Calculated properties

Calculations on a sheet of HfSnS2Se2 (+3% uniaxial strain in its plane, at right angles to a shortest lattice vector) with HSE06 yield a calculated band gap of 0.24 eV. Calculations on ordered In₀.₇₅Al₀.₂₅N (space group #6) with PBE yield a mean atomic volume of 14.6 Å³ per atom. With PBEsol, we obtain for Li2InSb (space group P4/mmm) a ΔEf of -0.36 eV per atom. With PBEsol, we obtain for BiP (space group #160) a ΔEf of 0.06 eV per atom. With PET-OMAD-S (machine-learned potential), we obtain for ordered Ga₀.₄Al₀.₆Sb₀.₈As₀.₂ (space group #160) (remark: without LO-TO splitting) an ω_max(Γ) of 344 1/cm. With PBEsol, we obtain for Pt₆AgIn (space group #123) (biaxially strained by +1% in the (110) plane) a mean atomic volume of 15.8 Å³ per atom. Calculations on Tl₃SbS₃ (space group #160) (shear strain of +4.5% between the [0001] and [11̄00] directions) with r²SCAN (remark: doubtful: the k-points may have missed a band edge, or a crossing of bands) yield a conduction-band effective mass of 0.39 m_e. Measurements on unstrained Tl3SbS3 (R3m) find an electron mass of 0.12 m_e (10 K, from exciton line shapes in wavelength-modulated reflection). Calculations on hexagonal Y₂O₂S with PBE (remark: doubtful) yield a mean nearest-neighbour distance of 2.394 Å. With PBE, we obtain for a 2D sheet of MoTe₂ (+1.2% uniaxial strain along the shortest lattice vector) a lowest optical-branch frequency at the BZ center (negative for an imaginary mode) of 109.5 1/cm. With HSE06@PBE, we obtain for ZrSi₅N₈ (space group #6) (biaxially strained by +1.5% in the (010) plane) a calculated band gap of 3.75 eV. With PBE, we obtain for Ga₂NP (space group #115) (uniaxial strain ∥ [100]: -2.4%) a mean atomic volume of 15.8 Å³ per atom. With rVV10, we obtain for BaLaAl8 (space group Cmmm) (remark: doubtful) a near-Fermi-level density of states (DOS, window half-width ≈ 0.2 eV) of 0.377 states/eV per atom. With LAK, we obtain for ilmenite-type MnSnO3 (space group R-3) (remark: doubtful: it includes the strain energy of another functional's geometry) a ΔEf of -2.02 eV per atom. Calculations on cubic CsCdCl₃ with HSE06 yield a calculated direct gap Eg,dir of 3.539 eV. As measured, CsCdCl3 (P63/mmc) has an optical gap of 4.75 eV (optical absorption). With WC, we obtain for a 2D sheet of WS₂ (biaxial strain ε∥ = +0.8%) an E_vac − E_CBM of 3.95 eV. Calculations on CdZrO₂Br₂ (space group #99) with PBE+D3(BJ) yield a conduction-band effective mass of 0.41 m_e. Calculations on MnFe₂Co₉ (space group #123) with MEAM (force field) yield a second-order elastic constant C44 of 108.2 GPa. Calculations on Ba₃ZrTi₂O₉ (space group #25) (biaxially strained by +1.2% in the (001) plane) with SevenNet-0 (machine-learned potential) yield an energy relative to the unstrained structure of 3.409 meV atom⁻¹ and a ⟨σ∥⟩ (tension positive) of 3.161 GPa. With PBEsol, we obtain for a 2D sheet of GaTe a VBM depth below vacuum of 5.34 eV. Calculations on a sheet of CoBrCl with r²SCAN yield a VBM depth below vacuum of 6.72 eV. Calculations on ordered Rb₀.₅Cs₀.₅Au₃S₂ (space group #8) with PBE yield a ΔEf of -0.35 eV per atom. With PET-OMat-S (machine-learned potential), we obtain for Ruddlesden-Popper Sr₃Mo₂O₇ (space group #139) a mean atomic volume of 14.3 Å³ per atom. Calculations on Cs₂Sc₂SO₃ (space group #166) with LDA yield a ΔEf of -2.64 eV per atom. Calculations on NbTi₂O₆ (space group #164) with r²SCAN yield a near-Fermi-level density of states (DOS, window half-width ≈ 0.2 eV) of 0.566 states/eV per atom, a near-EF spin polarization of 99.61 % and a maximum local spin moment of 0.277 Bohr magnetons. Calculations on Zr₅CN₄ (space group #87) with PET-OMat-S (machine-learned potential) yield a ΔEf of -1.67 eV per atom. Calculations on ZnO (space group #136) with PBE+D3 yield a mean atomic volume of 12.7 Å³ per atom. Experimentally, ZnO (P63mc) has a volume of 11.80 Å³/atom (diffraction). Calculations on Pb2BiTaO6 (space group P4/mmm) (at 3 GPa) with revTPSS yield a near-Fermi-level density of states (DOS, window half-width ≈ 0.2 eV) of 0.177 states/eV per atom. With PBE, we obtain for SnGeSi4O12 (space group C2) (-1% biaxial strain in the (001) plane) a cell length a of 14.27 Å, a lattice parameter b of 4.931 Å, a unit-cell edge length c of 9.100 Å, a calculated density of 3.274 g/cm^3, a mean nearest-neighbour distance of 1.656 Å and a shortest Si–X distance (X in the first shell) of 1.625 Å. Calculations on ZrSi₃C₂Ge₂ (space group #6) with PBE yield a mean atomic volume of 15.4 Å³ per atom. With PBEsol, we obtain for ordered Si₀.₅Ge₀.₅ (space group #8) a closest interatomic contact involving silicon of 2.353 Å. With PBE0@PBE, we obtain for ordered CsCl₀.₅Br₀.₅ (space group #166) a calculated direct gap Eg,dir of 6.330 eV. With PET-MAD-S 1.6 (machine-learned potential), we obtain for Cu₂O (space group #224) ((110) plane strained biaxially by +2.4%, remaining dimensions unchanged) a lowest optical-branch frequency at the BZ center (negative for an imaginary mode) of 69.24 1/cm.